Calculated properties

When HgCdSiTe4 (I-4, #82) is calculated with hybrid DFT (HSE06), the calculated smallest direct gap is 1.69 eV.
When KAs4O6F (C2/m, #12) is calculated with r2SCAN+rVV10, the crystal density is 3.92 g/cc and the cohesive energy of the solid is 4.14 eV per atom.
When nickel monoiodide (NiI) (F-43m, #216) is calculated with r2SCAN+rVV10, the crystal density is 6.36 g/cc, the formation energy with respect to competing phases is 393 meV per atom, the cohesive energy of the solid is 3.04 eV per atom and the total density of states (TDOS) at E_F is 1.05 per eV per atom.
When CdInAsS (R3m, #160) is calculated with G0W0 from r2SCAN, before the exciton, the calculated G₀W₀ quasiparticle gap (excitonic effects neglected) is 0.96 eV.
When Sn4As3 (R-3m, #166) is calculated with DFT-PBE, the E_f is -0.08 eV per atom.
When HfGaSi (Cmcm, #63) is calculated with DFT (r2SCAN), the crystal density is 9.07 g/cc, the formation energy with respect to competing phases is 42 meV per atom, the cohesive energy of the solid is 5.15 eV per atom and the total density of states (TDOS) at E_F is 0.36 per eV per atom.
When calcium sulfite (CaSO3) (Pnma, #62) is calculated with DFT-PBE, the crystal density is 2.78 g/cc, the formation energy with respect to competing phases is 86 meV per atom and the cohesive energy of the solid is 4.96 eV per atom.
We ran DFT (r2SCAN) on Ca3Rh2Be2Si4 (Immm) and found that its E_f is -0.54 eV per atom.
We ran DFT (r2SCAN) on NpRu2Al (Fm-3m, #225) and found that its net magnetic moment μ is 0.70 μ_B/atom.
When MnCr2TiS6 (P-31m, #162) is calculated with r2SCAN+rVV10, the E_f is -1.20 eV per atom.
When gadolinium diboride (GdB2) (Fd-3m, #227) is calculated with DFT (r2SCAN), the net magnetic moment μ is 2.38 μ_B/atom.
We ran DFT (r2SCAN) on Co3Ge (P63/mmc) and found that its crystal density is 9.17 g/cc, its formation energy with respect to competing phases is 117 meV per atom, its cohesive energy of the solid is 4.45 eV per atom and its total density of states (TDOS) at E_F is 0.87 per eV per atom.
When ZrOsSb (F-43m, #216) is calculated with DFT-PBE, the E_f is -0.36 eV per atom.
We ran hybrid DFT (HSE06) on TlCu4S3 (P4/mmm) and found that its calculated band-gap energy is 0.00 eV.
We ran DFT (r2SCAN) on ScVO(BO3) (Pnma, #62) and found that its net magnetic moment μ is 0.00 μ_B/atom.
When CuNiMn6O12 (P1, #1) is calculated with DFT (r2SCAN), the crystal density is 5.54 g/cc, the formation energy with respect to competing phases is 27 meV per atom, the cohesive energy of the solid is 4.94 eV per atom and the total density of states (TDOS) at E_F is 0.43 per eV per atom.
When Ba2VWO6 (Fm-3m) is calculated with hybrid DFT (HSE06), the net magnetization is 0.00 T.
When Cs2S3 (Cmc21) is calculated with r2SCAN+rVV10, the V/N is 33.4 Å3/atom. Experimentally, it has a volume of 34.21 Å³/atom (diffraction).
We ran DFT-PBE on PNF2 (Cmc21) and found that its net magnetic moment μ is 0.00 μ_B/atom.
When LuY2Mg3Cu3 (Amm2) is calculated with DFT (r2SCAN), the crystal density is 5.44 g/cc, the formation energy with respect to competing phases is 9 meV per atom, the cohesive energy of the solid is 3.46 eV per atom and the total density of states (TDOS) at E_F is 0.76 per eV per atom.
When Ba3SrHfSb2Se3 (R3m, #160) is calculated with hybrid DFT (HSE06), the net magnetic moment μ is 0.00 μ_B/atom.
We ran DFT-PBE on Cs3MoF6 (P-31m, #162) and found that its E_f is -2.59 eV per atom.
When sodium peroxide (Na2O2) (P-62m, #189) is calculated with r2SCAN+rVV10, the net magnetic moment μ is 0.00 μ_B/atom.
When TlBiFe2O5 (P4/mmm) is calculated with r2SCAN+U, the E_f is -1.39 eV per atom.